DFT results

Crystal & Symmetry & Method & Remark & Magnetization M [μB/atom] & observed \\
\hline
monoclinic Sn$_{5}$O$_{6}$ & P2$_{1}$/c, No. 14 & r2SCAN+rVV10 & - & 0.00 & - \\
hexagonal Sc$_{2}$InTe & P6$_{3}$/mmc, No. 194 & r2SCAN+rVV10 & - & 0.00 & - \\
cubic LiTiPtAl & F$\bar{4}$3m, No. 216 & r2SCAN+rVV10 & - & 0.00 & - \\
TlCu2S2 & I4/mmm & r2SCAN & - & 0.00 & - \\
rhombohedral cesium manganese chloride & R$\bar{3}$m, No. 166 & r2SCAN+U+rVV10 & - & 0.00 & - \\
Li3Mg5PbSb3 & R3m & r2SCAN+rVV10 & - & 0.00 & - \\
MgGa2Se4 & I-4 & r2SCAN & - & 0.00 & - \\
monoclinic LuIn$_{7}$Se$_{20}$ & Cm, No. 8 & r2SCAN+rVV10 & - & 0.00 & - \\
CaAs3 & C2/m & HSE06 & - & 0.00 & - \\
monoclinic Cs$_{8}$Cd$_{7}$FeIn$_{8}$F$_{48}$ & Cm, No. 8 & r2SCAN & the magnetic order is undecided & 0.06 & - \\
tetragonal TaVO$_{4}$ & I4$_{1}$md, No. 109 & r2SCAN+U & - & 0.33 & - \\
Y7Mn8TiTe8O48 & P-1 & r2SCAN+U & the magnetic order is undecided & 0.46 & - \\
hexagonal Sc$_{6}$RhTe$_{2}$ & P$\bar{6}$2m, No. 189 & r2SCAN & the magnetic order is undecided & 0.11 & - \\
rhombohedral Mn$_{3}$WO$_{6}$ & R$\bar{3}$, No. 148 & HSE06 & - & 0.00 & - \\
tetragonal ZnMn$_{2}$F$_{6}$ & P4$_{2}$/mnm, No. 136 & r2SCAN+U & - & 0.00 & - \\
monoclinic aluminum tantalate & P2/c, No. 13 & r2SCAN & - & 0.00 & - \\
La2Be2GeO7 & P-421m & r2SCAN & - & 0.00 & - \\
perovskite YTiO$_{3}$ & Pnma, No. 62 & r2SCAN+U & - & 0.20 & saturation moment per atom = 0.166 μB (single crystal) \\
trigonal Ba$_{3}$Sc$_{2}$MoO$_{9}$ & P$\bar{3}$m1, No. 164 & r2SCAN & - & 0.00 & - \\
trigonal Ag$_{8}$Al$_{7}$NbO$_{16}$ & P$\bar{3}$m1, No. 164 & r2SCAN & the magnetic order is undecided & 0.04 & - \\
cubic ordered Mg$_{0.25}$Zn$_{0.75}$O & Pm$\bar{3}$m, No. 221 & r2SCAN & - & 0.00 & - \\
cubic ordered In$_{0.75}$Al$_{0.25}$Sb & P$\bar{4}$3m, No. 215 & r2SCAN+rVV10 & - & 0.00 & - \\
monoclinic PrSiS$_{3}$ & P2$_{1}$/c, No. 14 & r2SCAN & 4f moments left out & 0.00 & - \\
V3Al2C & P4132 & r2SCAN & - & 0.00 & - \\